- TiVW<sub>2</sub> [F-43m]: HSE06 cell volume per atom 15.2 Å³/atom
- Bf-TiB: r²SCAN cell volume per atom 10.6 Å³/atom; vs experimental value: TiB (Pnma): volume 10.67 Å³/atom (diffraction)
- Ra<sub>2</sub>ZrSnO<sub>6</sub> [Fm-3m], +2% isotropic strain within the (001) plane: r²SCAN static dielectric constant ε<sub>0</sub> 27.0
- CaLaIrZn [Amm2]: PET-MAD-S 1.6 (machine-learned potential) formation energy from the elements -0.56 eV atom⁻¹
- Cd<sub>3</sub>Hg<sub>3</sub>Se<sub>2</sub>Te<sub>4</sub> [Cm]: PBEsol bulk modulus B<sub>0</sub> 44 GPa
- herzenbergite (SnS), -1.5% isotropic strain within the (001) plane: HSE06 calculated lowest direct band-gap energy E<sub>dir</sub> 1.618 eV; vs experimental value: unstrained SnS (orthorhombic, Pnma): smallest direct gap 1.3 eV (bulk)
- KRb3Cl4F4 [Amm2, #38]: SevenNet-l3i5 (machine-learned potential) cell volume per atom 25.6 Å³/atom
- MgCdNb<sub>2</sub>S<sub>7</sub> [C2]: PBEsol (remark: doubtful: the cell and its end members may not have kept one structure) Mg<sub>2</sub>Nb<sub>2</sub>S<sub>7</sub>–Cd<sub>2</sub>Nb<sub>2</sub>S<sub>7</sub> mixing energy (C2/m endmembers as reference) 3.954 meV atom⁻¹
- TiZrSnS<sub>6</sub> [Cm], -0.8% isotropic strain within the (001) plane: DD-RSH-CAM calculated energy gap 1.38 eV
- Nb<sub>5</sub>Fe [P4/mmm]: HSE06 cell volume per atom 17.1 Å³/atom
- RbMoSO6 [P312]: MACE-MPA-0 (machine-learned potential) shear modulus (VRH average) 21.98 GPa, Hill-averaged Young's modulus 57.96 GPa, stiffness matrix element C11 147.2 GPa, stiffness matrix element C12 93.33 GPa, stiffness matrix element C13 13.47 GPa, stiffness matrix element C33 50.88 GPa
- HfPd<sub>2</sub> [Fddd]: PBEsol bulk resistivity at room temperature 16.3 micro-ohm cm